DFT results

formula, space group, system, observed, method, remark, result
In₂MnAlO₆, "P6̄m2, #187", 1 + 1 superlattice, -, r2SCAN, -, net spin moment 0.40 μ_B/atom
ordered In₀.₅Al₀.₂₅Ga₀.₂₅As₀.₅P₀.₅, "Pmm2, #25", 2 + 2 superlattice, -, PBEsol, -, mean Ga–neighbor distance (4 nearest neighbors) 2.432 angstrom
Ti2AlC MAX phase, P63/mmc, -, "band gap = 0 eV (MAX phase, a metal, no gap)", r2SCAN, -, computed band gap E_g 0.00 eV
YAl₂Si₂, "P3̄m1, #164", -, -, SCAN, -, N(E) within ~0.4 eV of E_F 0.281 states/eV per atom
Hf₂NbWO₈, "P1, #1", 2 + 2 superlattice, -, PBE, -, N(E) within ~0.4 eV of E_F 0.327 states/eV per atom
Ag2YInTe4, I-4, 1 + 1 superlattice, -, PET-OMat-S (machine-learned potential), -, formation energy from the elements -0.52 eV per atom
SnS₂, -, nanosheet, -, LDA, -, electron affinity (EA) 5.51 eV
ZrWN2, P-3m1, 3 + 3 superlattice, -, PBEsol, -, N(E) within ~0.4 eV of E_F 0.410 states/eV per atom
SiSSe, -, "nanosheet, two layers, turned 180°, Se over Se", -, HSE06@PBE, doubtful, ionization energy 6.37 eV
β-La, -, -, volume = 37.13 Å³/atom (diffraction), PET-MAD-S 1.6 (machine-learned potential), -, volume 36.2 Å3/atom
PdFeCoNi, "Pmmm, #47", -, -, MACE-MPA-0 (machine-learned potential), -, bulk modulus K 181 GPa
ZrTaN₂, "C2/m, #12", -, -, AM05, -, N(E) within ~0.4 eV of E_F 0.325 states/eV per atom
Bi₂Se₂Te, -, nanosheet, -, SevenNet-l3i5 (machine-learned potential), doubtful: it includes the strain energy of another functional's geometry, formation energy from the elements -0.30 eV per atom
SnGeTe2, R3m, 1 + 1 superlattice, -, r2SCAN, -, volume 30.1 Å3/atom
ordered Mo₀.₅W₀.₅GeSi, "P4mm, #99", 2 + 2 superlattice, -, PBE, -, volume 14.5 Å3/atom
ordered In₀.₅Ga₀.₅Se₀.₅Te₀.₅, -, "nanosheet, two layers, parallel, Se over a hollow", -, PBE+D3(BJ), -, a 4.043 angstrom; nearest-neighbor distance averaged over all atoms 2.639 angstrom; out-of-plane distance between the outermost atoms 13.62 angstrom; center-to-center interlayer distance 8.378 angstrom